Simulation summary

B_Ga at the (111) intrinsic stacking fault in GaP (F-43m, #216) (q = 0) was studied in r2SCAN (VASP), where its relaxation volume (far from the fault) equals -20.6 Å³.
the reaction RhCp(CO)2(g) + 5/4 O2(g) → Rh(s) + 3/4 CpH(g) + CO2(g) + 9/4 CO(g) + 1/4 H2O(g) was studied in optB88-vdW//rev-vdW-DF2 (remark: this method missed its lab check, putting depositions too far uphill), where its electronic reaction energy equals -3.66 eV, its reaction free energy with each gas at 1 bar (200 °C) equals -5.08 eV, its reaction free energy with each gas at 1 bar (300 °C) equals -5.36 eV and its reaction free energy with each gas at 1 bar (400 °C) equals -5.63 eV.
atomic O adsorbed on amorphous Al2O3 with 7.2 OH per nm² (coverage 0.90 per nm², reacted: O2H (with OH from the surface, on Al)) was studied in r2SCAN+rVV10 (remark: not checked against measurements; one small patch, and a learned potential made the glass; the surface is metastable, as it has a lower form; other products may be lower), where its reactive adsorption energy from the gas (negative if exothermic) equals -1.89 eV.
gaseous Co(SiH3)(CO) (name: carbonyl(silyl)cobalt) was studied in B2GP-PLYP-D3(BJ)//ωB97X-D3(BJ) (remark: not checked against measurements), where its vertical ionization energy equals 8.72 eV, its adiabatic ionization energy equals 7.70 eV, its vertical electron affinity equals 0.68 eV and its adiabatic electron affinity equals 0.88 eV.
Within TASK on r2SCAN geometries, the I1-type BSF on (0001) in CdS (P6₃mc, #186) (ε_zz = +3% (z ∥ plane normal), enthalpy at the corresponding fixed σ_zz, repeat distance 52 Å) (remark: not checked against measurements) is found to have a theoretical band gap without the fault of 2.625 eV.
Within r2SCAN on r2SCAN+rVV10 geometries, a Si atom (in C3H9Si; bonded to 3 C, and to Si of the surface) of the adsorbed product of the step Si-H* + SiMe3(NMe2) → Si-SiMe3* + HNMe2 on Si(100)-(2×1) with two H atoms per dimer, one at each end (surface concentration Γ = 0.85 nm⁻²) (remark: the product may have lower forms) is found to have a Bader charge of Si (ground state) of 2.31 e, a Bader charge of Si (with the core hole, counting its charge) of 0.97 e and an adsorbate's gain of Bader electrons with the core hole (which overstates the charge transfer) of 0.96.
Within rev-vdW-DF2//r2SCAN+rVV10, the reaction O(surface) + F2(g) → 2 F(surface) + 1/2 O2(g) on initially bare wurtzite ZnO(10-10) with 8.9 O per 100 Å² each replaced by 2 F (1.34 nm² supercell) (remark: not checked against measurements) is found to have a mean reaction energy (from zero up to this coverage) of -4.27 eV.
An O atom (bonded to 2 Ga and 1 Zn; 2.94 Å from the defect) at an O vacancy holding two H (charge +2; as one H on metal and a hydroxyl; the missing O was bonded to 1 Ga and 3 Zn; nearest metals Ga at 1.8 Å, Zn at 2.1 Å, Zn at 2.3 Å, Zn at 2.8 Å and Zn at 3.3 Å) in amorphous In-Ga-Zn oxide (In:Ga:Zn = 1:3:6) was studied in HSE06 on r2SCAN geometries (remark: such values missed their lab check; a learned potential made the glass; the structure isn't a minimum in HSE06), where its quadrupole coupling C_Q of ¹⁷O equals -5.15 MHz.
Within r2SCAN ΔSCF on r2SCAN+rVV10 geometries, an O atom (bonded to S, and to Hf of the surface; one of 2 alike) of intact adsorbed MeSO3H on hydroxylated monoclinic HfO₂(-111) surface (2.3 terminal OH/nm², 2.3 bridging OH/nm²) (surface concentration Γ = 0.76 nm⁻²) (remark: its lab check passed, but had no case like this; at best metastable, as a reacted form is lower) is found to have a core-level O 1s binding energy (from the vacuum level of the adsorbate-free surface, calibrated to one measured line) of 538.45 eV, a core-level O 1s binding-energy shift (relative to the substrate's own line) of 3.24 eV, an initial-state part of the O 1s shift (relative to the substrate's own line) of 2.03 eV and a final-state (screening) part of the O 1s shift (relative to the substrate's own line) of 1.21 eV.
B1-phase Al₀.₆₇Sc₀.₃₃N with In occupying 8.33% of cation sites (0 GPa, Al₂₈Sc₁₆In₄N₄₈ quasirandom supercell, single configuration) was studied in DFT-PBEsol (remark: the same calculation in r2SCAN+rVV10 missed its lab check), where its energy relative to the wurtzite phase equals 82.8 meV per formula unit.
Within scalar-relativistic MP2, an isolated neutral C–Ba atom pair (lowest-lying state found, measured from the free-atom dissociation limit) (remark: not checked against measurements) is found to have an interaction energy (1 Å apart) of 63.67 eV, an interaction energy (1.1 Å apart) of 39.22 eV, an interaction energy (1.2 Å apart) of 23.62 eV, an interaction energy (1.3 Å apart) of 13.85 eV, an interaction energy (1.4 Å apart) of 7.738 eV and an interaction energy (1.5 Å apart) of 3.883 eV.
Within DD-RSH-CAM, an I dopant on a P site in cubic InP (F-43m, #216) is found to have a highest stable charge of 2 e and a lowest stable charge of 0.00 e.
An O atom (neighbours Ga at 1.88 Å (which has 4 O), Ga at 1.91 Å (4 O), Zn at 2.06 Å (4 O), Zn at 2.40 Å (4 O); 2.29 Å from the defect) at an O vacancy (charge 0; the missing O was bonded to 1 In, 1 Ga and 1 Zn; nearest metals Zn at 2.2 Å, In at 2.2 Å, Ga at 2.6 Å, Zn at 3.2 Å and Zn at 3.3 Å) in low-density a-InGaZnO₄ model with ρ = 5.53 g·cm⁻³ was studied in HSE06 on r2SCAN geometries (remark: such values missed their lab check; a learned potential made the glass; it may ionize in a larger cell), where its quadrupole coupling C_Q of ¹⁷O equals 2.86 MHz and its field-gradient asymmetry η equals 0.13.
One H2O molecule in amorphous SiOCN (hydrogen content 11 at.%, cell composition Si₄₀O₄₀N₁₈C₁₀H₁₄) (one cell's bottleneck, ring composition 8 Si, 1 C, 2 N, 5 O, center 2.09 Å from the nearest unperturbed host atom, shortest guest–host distance 1.72 Å (H–O)) was studied in PBE0-D3(BJ) on r2SCAN+rVV10 geometries (remark: not checked against measurements; the glass is a bond-switching model; for the intact gas, which may also react with the glass), where its barrier to permeation (highest point of the easiest path through the glass, relative to the free gas) equals -0.13 eV and its barrier to diffusion (highest point of the easiest path through the glass, relative to the lowest site) equals 0.52 eV.
Within DFT (r2SCAN), an O atom (bonded to 2 In and 2 Zn; 3.03 Å from the defect) at an O vacancy (charge 0; the missing O was bonded to 4 In; nearest metals In at 1.7 Å, In at 1.9 Å, In at 2.4 Å, In at 2.7 Å and In at 3.5 Å) in amorphous In-Ga-Zn oxide (In:Ga:Zn = 4:1:1) (remark: such values missed their lab check; a learned potential made the glass; the sign means little, as η is near 1) is found to have a quadrupole coupling C_Q of ¹⁷O of 3.77 MHz and a field-gradient asymmetry η of 0.92.
ZrO₂:(Y,Ta) in the polar Pca2₁ phase, on 3.12% and 3.12% of cation sites respectively (zero stress, one Zr₃₀YTaO₆₄ SQS supercell, coherent switching, oxygen moving across the cation planes, Pbcm pathway) was studied in HSE06 on r2SCAN+rVV10 geometries, where its theoretical band gap (at the transition state) equals 5.3 eV.
Within transition-state theory on optB88-vdW//r2SCAN+rVV10, (cyclopentadienyl)tris(dimethylamido)hafnium adsorbed on a full inhibitor layer of 1,3-dimethylimidazol-2-ylidene (bound by IMe + H* → C5H9N2*; 0.7 per nm²) on a-SiO₂ slab with 4.1 surface OH per nm² (surface cell area 1.45 nm²) (remark: not checked against measurements; one patch of a glass that a learned potential made; the slab has a lower form; with estimated vibrations) is found to have a log10 of the rate constant of molecular desorption in s⁻¹ (150 °C) of 10.6 and a log10 of the rate constant of molecular desorption in s⁻¹ (250 °C) of 12.5.
the gas-phase reaction Si(NMe2)3(NEt2) → Si(NMe2)2(NEt2) + NMe2 was studied in r2SCAN-D4//PBE0-D3(BJ) (remark: not checked against measurements), where its bond dissociation enthalpy at 298 K equals 371.1 kJ/mol.
An O atom (bonded to 3 Ga; 3.66 Å from the defect) at an O vacancy holding two H (charge +2; as one H on metal and a hydroxyl; the missing O was bonded to 3 Ga; nearest metals Ga at 1.6 Å, Ga at 2.0 Å, Ga at 2.3 Å, Zn at 3.1 Å and Ga at 3.2 Å) in a-GaZnO (Ga:Zn = 2:1) was studied in HSE06 on r2SCAN geometries (remark: such values missed their lab check; a learned potential made the glass), where its quadrupole coupling C_Q of ¹⁷O equals 5.70 MHz.
C on O's site next to F on O's site in HfZrO4 (Pc) (polar orthorhombic phase, Hf and Zr in alternate (001) planes, charge +1, on the O site with 2 Zr at 2.04 to 2.16 Å and 1 Hf at 2.13 Å and the O site with 2 Hf at 2.04 to 2.13 Å and 1 Zr at 2.17 Å) was studied in DFT (r2SCAN) (remark: such values missed their lab check), where its initial-state O 1s binding-energy shift from the perfect crystal (one atom 3.8 Å from the defect's centre, the lower in value of 2 sorts there) equals 0.13 eV, its initial-state O 1s binding-energy shift from the perfect crystal (one atom 3.8 Å from the defect's centre, the higher in value of 2 sorts there) equals 0.34 eV, its initial-state O 1s binding-energy shift from the perfect crystal (one atom 4.0 Å from the defect's centre) equals 0.07 eV, its initial-state O 1s binding-energy shift from the perfect crystal (one atom 5.0 Å from the defect's centre) equals 0.34 eV and its initial-state O 1s binding-energy shift from the perfect crystal (one atom 5.6 Å from the defect's centre) equals 0.34 eV.
The removal of one surface atom as CH(g) on initially bare diamond(100), with symmetric dimers (2×1), after adsorbing 11.9 H per nm² (1.01 nm² cell) was studied in HSE06//r2SCAN+rVV10 (remark: not checked against measurements; an upper bound; r2SCAN+rVV10's magnetism here may be an artefact), where its removal energy (at the easiest site found, with any ligands taken from the surface) equals 10.93 eV.
perovskite SrTiO3 with 2 In for Ti and 1 O vacancy in 4 formula units (lowest arrangement found, stress-free, space group Cm, pseudocubic axes a ≤ b ≤ c) was studied in DFT-PBEsol (remark: the same calculation in r2SCAN+rVV10 missed its lab check; omits the quantum motion that keeps real SrTiO3 non-polar), where its soft-mode frequency along a equals 40 cm-1, its soft-mode frequency along b equals 57 cm-1, its soft-mode frequency along c equals 172 cm-1, its soft-mode share of the ionic permittivity along a equals 0.53, its soft-mode share of the ionic permittivity along b equals 0.28 and its soft-mode share of the ionic permittivity along c equals 0.17.
Li₂Pt (P6/mmm, #191) was studied in DFT (r2SCAN) (remark: the lattice has imaginary phonons at 295 K in one or more functionals), where its lattice constant a equals 4.169 Å and its lattice constant c equals 2.6576 Å. As measured, Li2Pt (P6/mmm) has a = 4.186, c = 2.661 Å (diffraction).
Within DD-RSH-CAM, the Ni interstitial in ZrO₂ (Pca2₁, #29) (remark: a lower state may be missing; this method missed its lab check on levels) is found to have an emission width at 300 K (hole capture at charge +1) of 0.81 eV.
CH₃(ads) → CH₂(ads) + H(ads) on TiN(100) with mixed N/Ti termination was studied in r2SCAN+rVV10//rev-vdW-DF2 (remark: the same calculation in rev-vdW-DF2 missed its lab check; a much lower path may exist), where its activation barrier from the adsorbed reactant equals 2.33 eV.
Within r2SCAN+rVV10 on rescaled rev-vdW-DF2 geometries, B in place of one Si atom 0.6 Å below the Si-terminated hexagonal MoSi2(10-11) surface (remark: the same calculation in rev-vdW-DF2 missed its lab check on pure metals) is found to have a substitution energy (B taken from gaseous BH3 minus 3/2 H2, Si returned to solid Si) of 0.28 eV and a segregation energy (from the like site 4.5 Å deep, negative if this site is favored) of -0.22 eV.
Within r2SCAN+rVV10, the reaction Hf(NMe2)4 → C8H23HfN4* + H* (by C-H scission; Hf(NMe2)4 = tetrakis(dimethylamido)hafnium) at a full inhibitor layer of HCOOH (bound by HCOOH → CHO2* + ½ H2; 7.6 per nm²) on Ru (0001), bare (surface cell area 1.57 nm²) (remark: the inhibitors move aside, over an unknown barrier) is found to have a reacting C-H distance at the transition state of 1.52 Å, a reacting H-Ru distance at the transition state of 1.81 Å and a reacting C-Ru distance at the transition state of 3.22 Å.
Within r2SCAN + Boltzmann transport, clean, atomically flat fcc Cu(111) ((1×1) slab) (remark: this method missed its lab check) is found to have a diffuseness 1 - p of electron scattering (share of drift momentum lost, 0 if specular) of 0.197, an added resistivity times thickness per surface of a thick film of 2.30 μΩ cm nm, a diffuseness 1 - p of electron scattering (share of drift momentum lost, 0 if specular) (before relaxation) of 0.197 and an added resistivity times thickness per surface of a thick film (if it were fully diffuse) of 11.66 μΩ cm nm.
Within hybrid DFT (HSE06), Si on a lattice site in diamond-cubic Ge (μ_i = μ_i(pure element) for every species) (remark: an unsure finite-size correction; not checked against measurements) is found to have a formation energy with Fermi level in mid gap of 0.05 eV, a most stable charge with Fermi level in mid gap of 0.00 e and a formation energy with Fermi level at valence band top (charge 0) of 0.05 eV.
Within RPBE//rev-vdW-DF2, the surface reaction SiH₃CH₃_ads → CH₃_ads + SiH₃_ads over Mo(110) (remark: it probably has a faster way to split) is found to have an activation barrier from the adsorbed reactant of 0.53 eV and an energy of the transition state relative to the gas-phase reactant of -0.66 eV.
Within LDA on r2SCAN geometries, slip by 1/3[20-2-1] on (01-12) in Ga2O3 (R-3c) (between atomic planes 1.43 Å apart) (remark: not checked against measurements) is found to have a unstable stacking fault energy (relaxed only along the normal) of 3556 mJ/m².
Within r2SCAN (VASP), Ga on Al's site at the intrinsic stacking fault on (111) in AlSb (F-43m) (charge 0) is found to have a Bader charge of Ga (on the site nearest the fault plane) of 0.4 e, a shortest Ga-Sb distance (on the site nearest the fault plane) of 2.669 Å, a displacement of Ga off its site (on the site nearest the fault plane) of 0.01 Å, a Bader charge of Ga (far from the fault) of 0.4 e, a shortest Ga-Sb distance (far from the fault) of 2.666 Å and a displacement of Ga off its site (far from the fault) of 0.00 Å.